Simulation summary

When CoLaSiH (space group P4/nmm, no. 129) is calculated with DFT-r2SCAN, the E_f is -0.70 eV per atom. When the lithium cobalt nitride LiCoN (space group Pmma, no. 51) is calculated with DFT-r2SCAN, the calculated density is 4.14 g/cm³, the cohesive energy (E_coh) is 3.88 eV per atom and the DOS at the Fermi level is 0.096 per eV per atom. When Be3Ca2SiAs2 (space group P63/mmc, no. 194) is calculated with DFT-HSE06, the calculated bandgap energy is 0.17 eV. We ran DFT-r2SCAN on intermetallic Ni5Al3 (space group Cmmm, no. 65) and found that its calculated bandgap energy is 0.00 eV. We ran DFT-PBE on α-Ir2CeSi2 and found that its shear modulus G is 108.6 GPa and its Young's modulus is 268 GPa. We ran DFT-PBE on ZnCN2 (space group I-42d) and found that its atomic volume is 13.7 A^3/atom. In the lab, it shows a volume of 13.16 Å³/atom (293 K, diffraction). When B1 lithium fluoride is calculated with r²SCAN, quasi-harmonic to first order, the average linear CTE at 300 K (r2SCAN) is 34.0 ppm/°C, the r2SCAN-calculated mean Grüneisen constant at 300 K is 1.74 and the isochoric temperature derivative of pressure at 300 K from r2SCAN is 7.21 MPa/K. As measured, LiF (Fm-3m) has a linear thermal expansion coefficient of 36 10⁻⁶/K and a Grüneisen parameter of 1.6 (low-temperature limit). We ran DFT-r2SCAN on the copper nickel fluoride CuNiF4 (space group P21/c, no. 14) and found that its magnetic moment is 0.17 Bohr magnetons per atom.